Computed values

[hybrid DFT (HSE06)] MgHf2Pt4Zn (R-3m), (10-10) surface, 6.5 Å film: calculated band gap = 0.00 eV
[hybrid DFT (HSE06)] (110) cubic RhNbSb surface (#216), 10.9 Å film: calculated band gap = 0.00 eV
[HSEsol] (110) orthorhombic Co4IrFe surface (#47), 4.1 Å film (remark: not the ground state): calculated band gap = 0.00 eV
[HSE12] (110) tetragonal CoCr2 surface (#139), 8.5 Å film: calculated band gap = 0.00 eV
[hybrid DFT (HSE06)] tetragonal Mn2ZrB2 (#139): calculated band gap = 0.00 eV
[DFT (r2SCAN)] trigonal ordered Hg0.5Zn0.5Se0.5Te0.5 (#156): calculated band gap = 0.00 eV
[hybrid DFT (HSE06)] monoclinic Bi2SnAu2 (#11): calculated band gap = 0.00 eV
[r2SCAN+rVV10] orthorhombic SnZrSe4 (#44), atomically thin sheet, 1 layer: calculated band gap = 1.07 eV
[hybrid DFT (HSE06)] monoclinic NiMnPdFe (#12): calculated band gap = 0.00 eV
[hybrid DFT (HSE06)] (110) cubic ReRb2Br6 surface (#225), 11.1 Å film (remark: not the ground state): calculated band gap = 2.64 eV
[HISS] GeO2 (C2/m), (100) surface, 13.7 Å film: calculated band gap = 5.47 eV; vs experiment: bulk GeO2 (rutile, P42/mnm): band gap 4.68 eV
[hybrid DFT (HSE06)] tetragonal Ag2BeSiTe4 (#82): calculated band gap = 1.81 eV
[SCAN] orthorhombic ordered Mo1.5W1.5Al4 (#38): calculated band gap = 0.00 eV
[DFT-PBEsol] (11-20) hexagonal Mo2CSi surface (#187), 8.9 Å film: calculated band gap = 0.00 eV
[LDA (VWN)] orthorhombic Zn2Ca2PbSrS6 (#38): calculated band gap = 2.19 eV
[DFT (LDA)] (001) cubic SnCr4S8 surface (#216), 10.0 Å film: calculated band gap = 0.00 eV
[MS2] RbBeCl3 (Cmc21), (010) surface, 13.7 Å film: calculated band gap = 5.76 eV
[hybrid DFT (HSE06)] (001) orthorhombic InAu3 surface (#59), 15.4 Å film: calculated band gap = 0.00 eV
[LDA (VWN)] Fe3PbGe2 (P6/mmm): calculated band gap = 0.00 eV
[DFT-PBEsol] (110) tetragonal ZnZr5 surface (#123), 4.5 Å film: calculated band gap = 0.00 eV
[hybrid DFT (HSE06)] (100) monoclinic Ni7Fe5 surface (#12), 5.3 Å film: calculated band gap = 0.00 eV
[r2SCAN+rVV10] (001) orthorhombic Zn5MnHf6 surface (#71), 6.8 Å film: calculated band gap = 0.00 eV
[DD-r2SCANH] cubic GaB3N4 (#215): calculated band gap = 5.70 eV
[MS1] TiV4Pt5 (P4/mmm): calculated band gap = 0.00 eV
[LDA (VWN)] rhombohedral GeSe (germanium monoselenide) (#166), atomically thin sheet, 3 layers: calculated band gap = 0.39 eV; vs experiment: GeSe (Pnma): band gap 1.26 eV (nanostructure, 4 layers, diffuse reflectance)
[r2SCAN+rVV10+SOC] Pb4CdS5 (I4), (110) surface, 12.9 Å film: calculated band gap = 1.29 eV
[DFT-PBEsol] Be3Zn3Si5GeAs12 (P1): calculated band gap = 0.91 eV
[hybrid DFT (HSE06)] monoclinic Al3Ag4 (#8): calculated band gap = 0.00 eV
[DFT (r2SCAN)] monoclinic SnGe2SeTe2 (#8): calculated band gap = 0.29 eV
[AM05] (100) orthorhombic SnCs2BrI3 surface (#71), 11.5 Å film: calculated band gap = 1.36 eV
[HSEsol] (110) tetragonal Cu4AuY5 surface (#123), 9.8 Å film: calculated band gap = 0.00 eV
[HISS] (10-10) hexagonal Ag5Se surface (#189), 4.4 Å film: calculated band gap = 0.00 eV